Calculations on the (110) face of CdTe (9.3 Å film) with HSE06 yield a computed band gap of 2.12 eV. Experimentally, bulk CdTe (F-43m) has a band gap of 1.45 eV (298 K).
With HSE06@PBE, we obtain for the (100) face of FNSrZn in P4/nmm (5.5 Å film) a computed band gap of 1.74 eV.
Calculations on SnTi₃ in Pm-3m with PBE yield a computed band gap of 0.00 eV.
Calculations on Al₃In₃O₁₂W in R3 with PBE yield a computed band gap of 2.63 eV.
Calculations on rock-salt HRb in Fm-3m with PBEsol yield a computed band gap of 2.69 eV. Measurements on it find a band gap of 4.91 eV (powder, optical transmission).
With HSE06@PBE, we obtain for m-HfO₂ a computed band gap of 5.87 eV. Measurements on HfO2 (P21/c) find a band gap of 5.7 eV (monoclinic).
Calculations on the (11-20) face of ordered AlP₀.₅Sb₀.₅ in P3m1 (8.2 Å film) with WC yield a computed band gap of 1.23 eV.
Calculations on Ge₄Se₂SnTe₃ in Cm with HSE06@PBE yield a computed band gap of 0.23 eV.
Calculations on MgAl5 in C2/m with r²SCAN yield a computed band gap of 0.00 eV.
With vdW-DF2, we obtain for an isolated sheet of S₂Ta in R-3m (1 layer) a computed band gap of 0.00 eV.
Calculations on the (100) face of Ag₂Y in I4/mmm (3.6 Å film) with PBE yield a computed band gap of 0.00 eV.
Calculations on ordered Al₁.₅Ga₀.₅O₃ in Cm with revPBE+D3 yield a computed band gap of 3.65 eV. Measurements on Al1.5Ga0.5O3 (alloy, R-3c) find a band gap of 7.88 eV (film, XPS energy-loss onset).
Calculations on δ-GaSe with SCAN yield a computed band gap of 1.18 eV. As measured, GaSe (P63mc) has a band gap of 3.5 eV (film, 1 layer, 77 K, scanning tunnelling spectroscopy).
With optB86b-vdW, we obtain for Ge₄S₂SeTe in Pm a computed band gap of 0.53 eV.
With PBEsol, we obtain for a (111)-oriented film of Pd (about 9 Å thick, with Co for the outermost Pd) a computed band gap of 0.00 eV.
With r²SCAN, we obtain for the (11-20) face of ordered Hf₀.₅Zr₀.₅ in P-6m2 (6.3 Å film) a computed band gap of 0.00 eV.